Formula; Space group; Case; Functional; Remark; Work function [eV]; experiment
Mo₄SeS₃Te₄; -; neutral vacancy on the molybdenum sublattice (V_Mo) (next to 2 S, 1 Se and 3 Te) in a sheet, 36 atoms/cell; LDA; doubtful; 5.7; -
(001)-oriented ε-FeSi-type nickel monosilicide surface; -; d_slab = 6.8 Å; r²SCAN; -; 4.6; NiSi (Pnma): work function = 4.7 eV
(110)-oriented Al₂NiRu surface; P4/mmm, no. 123; d_slab = 10.5 Å; PBE; -; 4.8; -
WMoSi4; -; (100) film, about 8 Å thick ({001} on the underlying tetragonal axes); RPBE; -; 4.4; -
Mo; Im-3m; (110) surface, 11.2 Å film; PBE; -; 4.5; work function = 4.95 eV ((110) face)
(101̄0)-oriented TaZrN₂ surface; P3̄m1, no. 164; d_slab = 5.2 Å; optB88-vdW; -; 4.2; -
(100)-oriented SnCuAg₂ surface; Pmn2₁, no. 31; d_slab = 9.2 Å; PBEsol; -; 4.6; -
(010)-oriented PdPtGe₂ surface; Pmc2₁, no. 26; d_slab = 6.2 Å; r²SCAN; -; 4.9; -
PbSc₂; -; film with its surfaces parallel to the (101̄0) planes, thickness of about 9 Å, with substitution of the outermost Sc by Y; PBE; -; 3.1; -
BiSbTe₃; -; neutral vacancy on the antimony sublattice (V_Sb) in a sheet, 20 atoms/cell; LDA; doubtful; 4.6; -
(001)-oriented indium surface; I4/mmm, no. 139; d_slab = 6.8 Å; PBEsol; doubtful; 4.2; In (I4/mmm): work function = 4 eV
(001)-oriented β-tungsten surface; -; d_slab = 8.2 Å; PBEsol; -; 4.4; W (Im-3m): work function = 4.7 eV (single crystal, (001) face)
(112̄0)-oriented Al₂AgNi surface; R3m, no. 160; d_slab = 7.1 Å; PBE; -; 4.1; -
titanium disilicide; -; film with its surfaces parallel to the (001) planes, thickness of about 9 Å, with substitution of the outermost Ti by Hf; PBEsol; -; 3.4; -
MgH₂O₂; -; lithium incorporated on the magnesium sublattice (Li_Mg) in a sheet, 1 out of 7; r²SCAN; -; 4.7; -
SnHfS₂Te₂; Pm, no. 6; nanosheet, 2L; PBE+D3(BJ); doubtful; 5.4; -
TiPdSi2; P21/m; (010) surface, 7.0 Å film; PBEsol; -; 4.5; -
(112̄0)-oriented Ta₂CAl surface; R3̄m, no. 166; d_slab = 7.7 Å; PBE; -; 3.3; -
ZrGeTe; P4/nmm; (100) surface, 5.8 Å film; r²SCAN; -; 4.3; -
ruthenium; -; film with its surfaces parallel to the (0001) planes, thickness of about 9 Å, with substitution of the outermost Ru by Mo; r²SCAN; -; 5.0; -
zirconium nitride; -; film with its surfaces parallel to the (101̄0) planes, thickness of about 8 Å, with substitution of the outermost N by C; LDA; -; 5.0; -
Ti3Sn; Pm-3m; (111) surface, 9.6 Å film; revPBE; -; 3.8; -
(112̄0)-oriented Sn₂CuAu surface; P3̄m1, no. 164; d_slab = 8.6 Å; PBE; -; 4.4; -
(110)-oriented CoRhFe₂ surface; P4/mmm, no. 123; d_slab = 6.1 Å; PW91; -; 4.6; -